| Formula | Method | Average volume per atom [Å3/atom] | measured |
|---|---|---|---|
| half-Heusler TiPtSn | vdW-DF3-opt2 | 20 | volume = 19.48 Å³/atom (diffraction) |